Mg2SnSiN4 (space group Pc) by PET-OMat-S (machine-learned potential) => volume 12.5 Å³/atom
M'-yttrium orthotantalate by MACE-MPA-0 (machine-learned potential) => volume 12.7 Å³/atom; vs experimental value: volume = 12.22 Å³/atom (diffraction)
GeBi2Te4 (space group R-3m) by rev-vdW-DF2 => volume 32.5 Å³/atom; vs experimental value: volume = 29.61 Å³/atom (diffraction)
As4Be3Y2 (space group #187) by rSCAN => volume 21.8 Å³/atom
As2Fe2Rb (space group #139) by GGA-PBEsol => volume 19.8 Å³/atom
CoNiSi4 (space group #123) by GGA-PBEsol => volume 12.6 Å³/atom
Li8Se3SO16 (space group P1) by GGA-PBEsol => volume 12.7 Å³/atom
ReMoP2I2 (space group Pmc21) by optB88-vdW => volume 23.8 Å³/atom
GeO8SiSn2 (space group #47) by MACE-MPA-0 (machine-learned potential) => volume 10.8 Å³/atom
CuNiCo4S8 (space group F-43m) by r²SCAN => volume 14.7 Å³/atom
InAlN2 (space group P3m1) by PET-OMat-S (machine-learned potential) => volume 13.3 Å³/atom
orthorhombic perovskite barium metatitanate by MACE-MPA-0 (machine-learned potential) => volume 13.5 Å³/atom; vs experimental value: volume = 12.85 Å³/atom (diffraction)